Computed values

compound, symmetry, case, experiment, theory, remark, result
AlGaB₂Sb₄, "Pmm2, orthorhombic", -, -, optPBE-vdW, -, lowest optical phonon at the zone centre (negative if imaginary) 63.38 cm⁻¹
TiSc₇, "P6̄m2, hexagonal", -, -, PBEsol, -, bulk modulus 62 GPa
V₄S₃O₃, "C2, monoclinic", -, -, PBEsol, -, lowest optical phonon at the zone centre (negative if imaginary) 25.32 cm⁻¹
InSeF, P63mc, -, -, r2SCAN, -, formation energy -1.5 eV per atom
Cs2ZrF6, P-3m1, -, -, r2SCAN, -, lowest optical phonon at the zone centre (negative if imaginary) 56.69 cm⁻¹; mean electronic relative permittivity 2.254; long-wavelength refractive index (mean over directions) 1.501; birefringence (extraordinary less ordinary index) -0.025
Cu₈Ru, "I4/mmm, tetragonal", on the lattice of RuNi8, -, PBEsol, without LO-TO splitting, highest zone-center phonon frequency 283 cm⁻¹
wolframite-type nickel molybdate, "P2/c, monoclinic", "+2.4% uniaxial strain along [100], other dimensions held", "unstrained NiMoO4 (C2/m): ordered moment = 1.45 μB (for Ni, 1.5 K, neutron powder diffraction)", r2SCAN+rVV10, not the ground state, largest spin moment on one atom 1.683 μB
AlFe₂Zr₂, "Immm, orthorhombic", +3% uniaxial strain along [100], -, SevenNet-l3i5 (machine-learned potential), -, lowest optical phonon at the zone centre (negative if imaginary) 133.0 cm⁻¹
AgHg2AlSe4, I-42m, -, -, HSE06, -, volume 27 Å³ per atom
AuCaSr₂, "P4mm, tetragonal", -, -, r2SCAN, -, resistivity at 300 K 17 μΩ cm
SnAu₂Mg, "P4/mmm, tetragonal", -, -, PBEsol, -, density of states within about 0.2 eV of the Fermi level 0.318 states/eV per atom; elastic constant C11 126.3 GPa; elastic constant C12 61.03 GPa; elastic constant C13 91.51 GPa; elastic constant C33 129.1 GPa; elastic constant C44 18.78 GPa
TaNO, I41md, -3% biaxial strain in the (001) plane, -, PBEsol, -, lowest optical phonon at the zone centre (negative if imaginary) 114.1 cm⁻¹
Sc3InBN5, Imm2, -, -, PBEsol, -, calculated band gap 0.5 eV
Sn6SSe4Te, P3m1, on the lattice of Ge6SSe4Te, -, TPSSh, doubtful: the gap is so narrow that the bands may be crossed or inverted, calculated smallest direct gap 0.453 eV
MgCdZn3O5, Imm2, -, -, PBEsol, -, bulk modulus 131 GPa
TlRb₃Cl₄, "I4/mmm, tetragonal", +1.5% biaxial strain in the (100) plane, -, PET-OMat-S (machine-learned potential), -, volume 38 Å³ per atom
CuNi₂PdSc₄, "R3̄m, rhombohedral", +0.5% biaxial strain in the (10-10) plane, -, GAM, -, volume 18 Å³ per atom
Sr₄As₂ClBr, "P2/m, monoclinic", -1% biaxial strain in the (100) plane, -, r2SCAN, -, static dielectric constant 12
KMg4Sb3, R-3m, +2% biaxial strain in the (0001) plane, -, PBEsol, without LO-TO splitting, highest zone-center phonon frequency 300 cm⁻¹
AgBrCl, P21/m, -, -, vdW-DF-C09, -, lowest optical phonon at the zone centre (negative if imaginary) 32.72 cm⁻¹
TaSi₂ (tantalum disilicide), "Cmcm, orthorhombic", -, -, HSE06, without LO-TO splitting, highest zone-center phonon frequency 446 cm⁻¹
PbSnGe₄, "Imm2, orthorhombic", -, -, LDA, -, formation energy 0.1 eV per atom
Mn₃V₂O₈ (manganese orthovanadate), "P1̄, triclinic", on the lattice of Zn3V2O8, -, r2SCAN+rVV10, -, net magnetic moment 1.2 μB per atom
double perovskite MgBa₂TeO₆, -, -, -, LDA, -, mean electron effective mass 0.36 electron masses